Calculated properties

PbHfO3 [Ima2] | HSE06 | average volume per atom 15 A^3/atom; vs measured: PbHfO3 (Pbam): volume 14.12 Å³/atom (diffraction)
WTe2 [P-6m2] | rVV10 | average volume per atom 27 A^3/atom
PdIn [Pm-3m] | rVV10 | average volume per atom 19 A^3/atom
Au2SnSb [R-3m] | PET-OMAD-S (machine-learned potential) | average volume per atom 22 A^3/atom